Within r2SCAN, SrMg2Sb2 (P-3m1) is found to have a density of 4.15 g cm⁻³, an energy relative to the most stable decomposition products of -119 meV atom⁻¹ and a crystal binding energy relative to isolated atoms of 3.00 eV/atom. Experimentally, it has a density of 4.2 g/cm³ (Al2CaSi2 type, X-ray density).
K3TlAc4Se8 (C2/m, monoclinic) was studied in r2SCAN+rVV10, where its formation energy equals -1.98 eV/atom.
potassium auride (KAu) (Fm-3m, cubic) was studied in an optimally tuned hybrid (PBE-based, with a spin-orbit correction), where its excess of the minimum direct energy gap over Eg as predicted by the optimally tuned hybrid equals 0.14 eV.
Within r2SCAN+rVV10, Rb2AgInBr6 (Pmc2_1, orthorhombic) is found to have a density of 4.69 g cm⁻³, an energy relative to the most stable decomposition products of 39 meV atom⁻¹ and a crystal binding energy relative to isolated atoms of 2.92 eV/atom.
Within r2SCAN+rVV10, BaAg2GeS4 (I-42m, tetragonal) is found to have a formation energy of -0.93 eV/atom.
Within HSE06, Ba2MgFeO6 (Fm-3m) is found to have a calculated VBM–CBM gap of 0.00 eV.
KMg2Zn2P3 (R-3m, rhombohedral) was studied in LAK, where its density equals 2.96 g cm⁻³ and its energy relative to the most stable decomposition products equals -35 meV atom⁻¹.
Within r2SCAN+rVV10, CdAsP (P4_122, tetragonal) is found to have a magnetic moment of 0.00 Bohr magnetons per atom.
Within PBE, CoAl2CrO6 (R3) is found to have a magnetic moment of 0.00 Bohr magnetons per atom.
Ca2ThI6 (P2_1/m, monoclinic) was studied in HSE06, where its calculated VBM–CBM gap equals 0.69 eV.
LaPtCuGe2 (P4/nmm, tetragonal) was studied in PBE, where its bulk modulus K equals 107 GPa.
AsSeS (P3_121, trigonal) was studied in HSE06, where its calculated VBM–CBM gap equals 2.58 eV.
RbTl4F5 (I4/m, tetragonal) was studied in r2SCAN, where its volume equals 21.8 Å3/atom.
CaReF6 (R-3, rhombohedral) was studied in r2SCAN, where its magnetic moment equals 0.00 Bohr magnetons per atom.
InF (P4/nmm) was studied in r2SCAN+rVV10, where its volume equals 18.6 Å3/atom.
Within HSE06, monoclinic Cu2GeS3 (Cc) is found to have a calculated VBM–CBM gap of 1.20 eV. When Cu2GeS3 (Cc) is measured, the band gap is 1.59 eV (exciton photoluminescence).